First-principles data

At the optB88-vdW level, Pb2BaI6 in R-3m, No. 166 shows a volume per atom of 46 Å3/atom.
At the DFT-LDA level, YLa2Al in P4mm, No. 99 (remark: doubtful: it relaxed to a cell whose proportions differ from the given one's by over 8%) shows a volume per atom of 28 Å3/atom.
According to DFT (r2SCAN), Pt4Ru in I4/m, No. 87 has a volume per atom of 15 Å3/atom.
In the lab, TeO2 (P41212) shows a volume of 14.66 Å³/atom (diffraction). At the PET-OMat-S+D3(BJ) (machine-learned potential) level, TeO2 in Fdd2, No. 43 (remark: doubtful: it relaxed to a cell whose proportions differ from the given one's by over 8%) shows a volume per atom of 15 Å3/atom.
According to HSE06+D3, 2H-SnS2 in P-3m1, No. 164 (+1.6% biaxial strain in the (10-10) plane) has a volume per atom of 24 Å3/atom.
According to DFT (PBEsol), HfTiSi2O8 in C222 (-2.25% uniaxial strain along [010]) has a volume per atom of 11 Å3/atom.
According to DFT (r2SCAN), InCdCsBr2Cl4 in C2, No. 5 has a volume per atom of 36 Å3/atom.
At the optPBE-vdW level, Sr3PN in Cm, No. 8 shows a volume per atom of 28 Å3/atom.
According to DFT (r2SCAN), TaZr3C in Pm-3m, No. 221 has a volume per atom of 19 Å3/atom.
At the DFT (PBEsol) level, AuInS2 in P-4m2 shows a volume per atom of 24 Å3/atom.
At the PET-OMAD-S (machine-learned potential) level, AuMoZr2 in P4/mmm, No. 123 shows a volume per atom of 19 Å3/atom.
At the HISS level, Hg3Cd3Se5Te in P3m1, No. 156 (-1.5% biaxial strain in the (10-10) plane) shows a volume per atom of 29 Å3/atom.
According to PET-OMat-S (machine-learned potential), Ac2Cs2SeS3 in Pm, No. 6 has a volume per atom of 36 Å3/atom.
At the hybrid DFT (HSE06) level, K2CuIrH6 in P-3m1 shows a volume per atom of 14 Å3/atom.
According to DFT (PBEsol), InAlPAs in R3m (-1% biaxial strain in the (0001) plane) has a volume per atom of 24 Å3/atom.
At the PET-OMat-S (machine-learned potential) level, SrYPb4 in I-4m2 shows a volume per atom of 34 Å3/atom.